{"compound": "indium carbide InC", "space_group": "P63/mmc", "method": "optB86b-vdW", "cell volume per atom [Å^3/atom]": 16.4}
{"compound": "Ag-In compound Ag3In4", "space_group": "I4/mmm", "system": "+0.75% [001] uniaxial strain", "method": "r2SCAN", "cell volume per atom [Å^3/atom]": 22.0}
{"compound": "cesium indium sulfide CsInS2", "space_group": "I-42d", "method": "PET-OMAD-S (machine-learned potential)", "cell volume per atom [Å^3/atom]": 31.3}
{"compound": "ordered SrZr0.5Ti0.5O3", "space_group": "Pmm2", "method": "PBEsol", "cell volume per atom [Å^3/atom]": 13.3}
{"compound": "indium silver sulfide In3Ag5S4", "space_group": "Cm", "method": "r2SCAN", "cell volume per atom [Å^3/atom]": 25.7}
{"compound": "FeBN2", "space_group": "P-3m1", "system": "at 2 GPa", "method": "LDA", "cell volume per atom [Å^3/atom]": 9.1}
{"compound": "ordered Ga0.5Al0.5P0.5Sb0.5", "space_group": "P3m1", "method": "PBE+D3", "cell volume per atom [Å^3/atom]": 25.0}
{"compound": "B1 rubidium bromide", "system": "(001)-plane biaxial strain: +2%", "method": "PBE+D3(BJ)", "cell volume per atom [Å^3/atom]": 42.6, "measured": "unstrained RbBr (Fm-3m): volume = 40.65 Å³/atom (diffraction)"}
{"compound": "Pb2CGe", "space_group": "Cm", "method": "PBEsol", "cell volume per atom [Å^3/atom]": 23.7}
{"compound": "AlInSb2", "space_group": "Ima2", "method": "LDA", "cell volume per atom [Å^3/atom]": 30.6}
{"compound": "ZrSe2 (zirconium(IV) selenide)", "space_group": "I41/amd", "method": "r²SCAN+D3(BJ)", "cell volume per atom [Å^3/atom]": 26.2}
{"compound": "berlinite-type boron orthophosphate", "method": "PBE", "cell volume per atom [Å^3/atom]": 10.0, "measured": "volume = 9.48 Å³/atom (diffraction)"}
{"compound": "ilmenite-type magnesium metatitanate", "method": "PET-OMat-S (machine-learned potential)", "cell volume per atom [Å^3/atom]": 10.5, "measured": "volume = 10.25 Å³/atom (diffraction)"}
{"compound": "ordered Mg0.5Zn0.5Se", "space_group": "R3m", "method": "LDA", "cell volume per atom [Å^3/atom]": 23.3}
{"compound": "InAl3As4", "space_group": "R3m", "system": "-0.8% biaxial strain in the (0001) plane", "method": "PBE", "cell volume per atom [Å^3/atom]": 24.7}
{"compound": "VNbO4", "space_group": "P-421m", "system": "spins ferromagnetic", "method": "PBE", "cell volume per atom [Å^3/atom]": 11.1}
{"compound": "gamma-tin(II) fluoride", "space_group": "P41212", "system": "+4.5% [001] uniaxial strain", "method": "PBEsol", "cell volume per atom [Å^3/atom]": 17.8, "measured": "unstrained SnF2 (P212121): volume = 18.11 Å³/atom (diffraction)"}
{"compound": "BiSbNb2Cl16", "space_group": "C2", "system": "+1% [010] uniaxial strain", "method": "PBE+D3(BJ)", "cell volume per atom [Å^3/atom]": 28.8}
{"compound": "ZrSiO4", "space_group": "Cmmm", "method": "SevenNet-l3i5 (machine-learned potential)", "cell volume per atom [Å^3/atom]": 10.7, "measured": "ZrSiO4 (I41/amd): volume = 10.91 Å³/atom (diffraction)"}
{"compound": "Li5AgO2S", "space_group": "P4/mmm", "method": "MACE-MPA-0 (machine-learned potential)", "cell volume per atom [Å^3/atom]": 13.9}
{"compound": "wurtzite boron nitride", "system": "(0001)-plane biaxial strain: +0.75%", "method": "PBE+D3(BJ)", "cell volume per atom [Å^3/atom]": 6.0, "measured": "unstrained BN (F-43m): volume = 5.91 Å³/atom (diffraction)"}
{"compound": "SrGa2Se4 (strontium selenogallate)", "space_group": "Cccm", "method": "r2SCAN", "cell volume per atom [Å^3/atom]": 27.2}
{"compound": "Hf3SnO8", "space_group": "P-4m2", "method": "MACE-MPA-0 (machine-learned potential)", "cell volume per atom [Å^3/atom]": 11.4}
{"compound": "WMoO6", "space_group": "P4mm", "method": "PBEsol", "cell volume per atom [Å^3/atom]": 13.9}
{"compound": "tantalum niobium carbide TaNb2C3", "space_group": "P-6m2", "system": "(0001)-plane biaxial strain: +1.2%", "method": "PET-MAD-S 1.6 (machine-learned potential)", "cell volume per atom [Å^3/atom]": 13.4}
{"compound": "ordered Hg0.5Zn0.5Se0.5Te0.5", "space_group": "Pmm2", "method": "Stillinger-Weber (force field)", "cell volume per atom [Å^3/atom]": 28.0}
{"compound": "Pt (platinum)", "method": "GFN1-xTB (tight binding)", "cell volume per atom [Å^3/atom]": 17.3, "measured": "volume = 15.09 Å³/atom (diffraction)"}
{"compound": "calcium manganese antimonide CaMn2Sb2", "space_group": "P-3m1", "system": "(0001)-plane biaxial strain: -2.4%", "method": "r2SCAN", "cell volume per atom [Å^3/atom]": 25.6}
{"compound": "ordered Cd0.875Zn0.125S0.5Te0.5", "space_group": "R3m", "system": "+3% [0001] uniaxial strain", "method": "Stillinger-Weber (force field)", "cell volume per atom [Å^3/atom]": 28.6}
{"compound": "AlB7N8", "space_group": "P-6m2", "system": "at 3 GPa", "method": "PET-OMAD-S+D3(BJ) (machine-learned potential)", "cell volume per atom [Å^3/atom]": 9.1}
{"compound": "ordered Mg0.5Zn0.5O", "space_group": "R3m", "system": "(0001)-plane biaxial strain: +1.6%", "method": "rigid-ion Morse (force field)", "cell volume per atom [Å^3/atom]": 12.1}
{"compound": "Ge2SiC", "space_group": "Pmm2", "method": "PBE", "cell volume per atom [Å^3/atom]": 16.3}